LAK predicts that Cd3PtGa3Ge2 [No. 189] (at 9 GPa) (remark: doubtful) has a D(E) averaged from about 0.2 eV below to about 0.2 eV above E_F of 0.310 states/eV per atom.
DFT (PBEsol) predicts that Co2NiCu3Sn2 [No. 6] has a minimum distance from Co to its nearest neighbors of 2.520 Å and a largest Co–ligand distance in the first coordination shell of 2.831 Å.
EV93 predicts that CH7P7O4 [No. 7] has a theoretical bandgap of 1.32 eV.
SCAN gives Be2Mg3Se2Te3 [No. 160] a hole effective mass (harmonic mean over directions) of 0.487 mₑ.
GAM gives Y2FeC [No. 71] (spins alternating (001) planes) a D(E) averaged from about 0.4 eV below to about 0.4 eV above E_F of 1.113 states/eV per atom, a highest spin magnetic moment among all atomic sites of 2.630 μB and an energy relative to the ferromagnetically initialized state of 71.52 meV per Fe atom.
DFT (LDA) gives HgPb3Se2Te2 [No. 65] (remark: doubtful: it includes the strain energy of another functional's geometry) an E_f of -0.30 eV/atom.
Experimentally, Bi (R-3m) has a volume of 35.38 Å³/atom (diffraction). PET-MAD-S 1.6 (machine-learned potential) gives Bi [I4/mmm] an atomic volume of 31.0 A^3/atom.
HSE06+D3 predicts that Ga2Si4O11 [No. 2] (remark: doubtful) has a hole effective mass (harmonic mean over directions) of 4.665 mₑ.
PET-MAD-S 1.6 (machine-learned potential) gives Cd5MgSSe5 [No. 156] a G_VRH of 16.63 GPa, a VRH Young's modulus of 44.91 GPa, a c11 of 73.05 GPa, a c12 of 39.45 GPa, a c13 of 35.95 GPa and a c33 of 80.05 GPa.
hybrid DFT (HSE06) gives GeSe2 [No. 152] an atomic volume of 27.5 A^3/atom.
LAK gives CaAuBi [P63mc] (+3% biaxial strain in the (0001) plane) a reflectance (589 nm) of 53.63 %, a refractive index at a wavelength of 589 nm of 3.923, an optical constant k at λ = 589 nm of 3.099, a refractive index at a wavelength of 193 nm of 0.861 and an optical constant k at λ = 193 nm of 1.847.
PET-OMat-S (machine-learned potential) predicts that rhombohedral Ba2BiTaO6 (-1.6% uniaxial strain along [11-20]) (remark: doubtful: the cells may differ in a second way, such as a distortion that only some of them made, so their differences needn't come from the stated change) has a ΔE vs. the undeformed cell of -0.426 meV/atom and a uniaxial stress (tension positive) of -0.754 GPa.
HSE06+D3 predicts that SnTeS4 [No. 10] has a theoretical minimum vertical band gap of 1.690 eV.
Measurements on La3S4 (I-43d) find a density of 5.44 g/cm³ (x-ray). r2SCAN+rVV10 predicts that La3S4 [No. 166] has a calculated density of 4.569 g/cm3, an average nearest-neighbour interatomic distance of 2.844 Å, a unit-cell edge length a of 4.261 Å, a c-axis lattice parameter of 37.79 Å and an average distance from the S site to the atoms in its nearest-neighbour shell of 2.937 Å.
PET-OMat-S (machine-learned potential) gives Gd2S2Te [No. 139] a c11 of 66.33 GPa, a c12 of 38.79 GPa, a c13 of 17.06 GPa, a c33 of 77.20 GPa and a c44 of -19.64 GPa.
Measurements on NbS (P63/mmc) find a volume of 15.42 Å³/atom (diffraction). r2SCAN+rVV10 gives NiAs-type NbS [P63/mmc] an atomic volume of 15.5 A^3/atom.